Computed values

In experiments on La2O2S (P-3m1), the volume is 19.70 Å³/atom (diffraction). hexagonal La2O2S (P-3m1) was studied in GGA-PBE, where its volume per atom equals 20.0 Å3/atom.
In the lab, AuBaSb (P63/mmc) shows a volume of 30.26 Å³/atom (293 K, diffraction). Within LDA, hexagonal AuBaSb (P6₃/mmc) is found to have a volume per atom of 29.2 Å3/atom.
Within r²SCAN, tetragonal WSiAs (P4/nmm) is found to have a near-Fermi-level density of states (DOS, window half-width ≈ 0.2 eV) of 0.481 states/eV per atom, an isotropically averaged Drude plasma energy of 4.378 eV, an ab-plane unscreened plasma frequency of 4.696 eV, a Drude plasma energy ħω_p along the c axis of 3.661 eV, a directionally averaged resistivity–mean free path product of 12.71 10⁻¹⁶ Ω m² and an in-plane ρλ product of 11.34 10⁻¹⁶ Ω m².
Within GGA-PBEsol, trigonal HfSiC₂ (P3m1) (+3% uniaxial strain along [1-100]) is found to have a unit-cell parameter a of 3.435 angstrom, a lattice parameter c of 5.243 angstrom, a crystallographic density Dx of 7.269 g/cc, a mean nearest-neighbor separation of 1.947 angstrom, a minimum distance from C to its nearest neighbors of 1.850 angstrom and a maximum first-shell C–neighbour separation r_max of 2.227 angstrom.
Within PBEsol+D3, wurtzite AlN (P63mc) is found to have an electron band mass of 0.30 m0.
In experiments on ZnSe (F-43m) at ambient pressure, the electron mobility is 540 cm²/(V s) (300 K, drift mobility, purest material) and the hole mobility is 50 cm²/(V s) (295 K, drift mobility, time of flight). zinc-blende ZnSe (F-43m) (at 1 GPa) was studied in PBEsol on HSE06 bands with spin–orbit coupling, where its one-third of the trace of the electron mobility tensor at 300 K equals 817.6 cm²/(V s) and its μh (300 K, directional average) equals 82.12 cm²/(V s).
Within LDA, 2H-MoSSe (P6₃mc) (-1% biaxial strain in the (0001) plane) is found to have a calculated minimum direct energy gap of 1.654 eV.
When SiC (F-43m) at ambient pressure is measured, the volume is 10.35 Å³/atom (diffraction). 3C-silicon carbide (at 10 GPa) was studied in GGA-PBEsol, where its volume per atom equals 9.9 Å3/atom.
Within GGA-PBEsol, cubic Ca₃NSb (Pm3̄m) is found to have an electron band mass of 0.13 m0.
HfPtSi (F-43m) was studied in GGA-PBEsol, where its wavenumber of the lowest-lying optical phonon at the Brillouin zone centre (negative if imaginary) equals 184.6 cm⁻¹, its Tr(κL)/3 at 300 K equals 27.44 W/mK and its κl,avg (300 K, no isotope scattering) equals 28.25 W/mK.
NaInSe2 (R-3m) (at 1 GPa) was studied in GGA-PBEsol, where its compression modulus equals 47 GPa.
Measurements on AgGaSe2 (I-42d) find a C44 of 21.2 GPa (inelastic neutron scattering) and a Debye temperature of 156 K (chalcopyrite). chalcopyrite silver gallium selenide was studied in PET-OMAD-S (machine-learned potential), where its C44 equals 15.95 GPa, its VRH Poisson's ratio equals 0.378, its longitudinal acoustic velocity (polycrystalline average) equals 3.664 km s⁻¹, its S-wave velocity of the polycrystalline material equals 1.624 km s⁻¹ and its elastic Debye temperature θD equals 188.4 K.